We ran DFT-PBE on CeOCl (Cmme, no. 67) and found that its net magnetization is 0.00 μB per atom. We ran DFT-PBEsol on In2SbAs (P-4m2) and found that its ΔE_f is -0.11 eV per atom. When Cu2CN2 (I4/mmm, no. 139) (-0.75% biaxial strain in the (100) plane) is calculated with B3LYP, the theoretical smallest valence-to-conduction band gap at the same k-point is 3.325 eV. When a 2D form of ordered PbS0.5Se0.5 is calculated with SCAN (remark: doubtful), the ionization potential is 4.42 eV. We ran DFT (r2SCAN) on LaOs3Si2 (P6/mmm, no. 191) and found that its theoretical band gap is 0.00 eV. When S (P3121, no. 152) (+0.8% biaxial strain in the (11-20) plane) is calculated with PBE+D3(BJ), the atomic volume is 24.0 A^3/atom. Measurements on unstrained S (Fddd) find a volume of 25.76 Å³/atom (298 K, diffraction). We ran mBJ+SOC on Pb2ZrTiO6 (P4mm) (-4.5% biaxial strain in the (001) plane, other dimensions held) and found that its theoretical smallest valence-to-conduction band gap at the same k-point is 3.296 eV. When B2NAs (P3m1) is calculated with PET-OMat-S (machine-learned potential), the ΔE_f is 0.16 eV per atom. We ran MACE-MPA-0 (machine-learned potential) on AgCuSnBi (P3m1, no. 156) and found that its B_0 is 52 GPa. We ran PBE+U on Ca3CrGaO6 (R-3c, no. 167) and found that its cell parameter a is 9.276 Å and its cell parameter along the c axis is 10.69 Å. We ran DFT-PBE on monoclinic WO3 (P21/c, no. 14) (at 4 GPa) (remark: doubtful) and found that its m_h* (harmonic average over directions) is 1.782 m0. We ran DFT-PBE on GaB2N2P (P3m1, no. 156) (on the lattice of AlB2N2P) and found that its m_h* (harmonic average over directions) is 0.383 m0, its Voigt–Reuss–Hill shear modulus is 134.4 GPa, its E_Hill is 336.9 GPa, its c11 is 379.3 GPa and its c12 is 165.2 GPa. When RuPt (R-3m, no. 166) (+1% biaxial strain in the (0001) plane) is calculated with DFT (r2SCAN) (remark: without LO-TO splitting), the maximum zone-center phonon frequency (no LO-TO splitting) is 209 cm-1. We ran DFT-PBE on Zr2Au3In3 (Amm2) and found that its DOS within ~0.2 eV of E_F is 0.535 states/eV per atom. When AgNi (P4/mmm) (-1.2% uniaxial strain along [001]) is calculated with CHGNet 0.3.0 (machine-learned potential), the strain energy is 0.518 meV per atom and the uniaxial stress σ (positive in tension) is -0.962 GPa. We ran PET-OMAD-S (machine-learned potential) on TaMo (Cmmm, no. 65) and found that its Voigt–Reuss–Hill shear modulus is 61.20 GPa, its E_Hill is 167.9 GPa, its polycrystalline Poisson's ratio ν (Hill average) is 0.372, its longitudinal sound velocity v_l (polycrystalline) is 4.621 km s⁻¹, its polycrystalline transverse sound velocity is 2.087 km s⁻¹ and its Θ_D (elastic) is 276.0 K.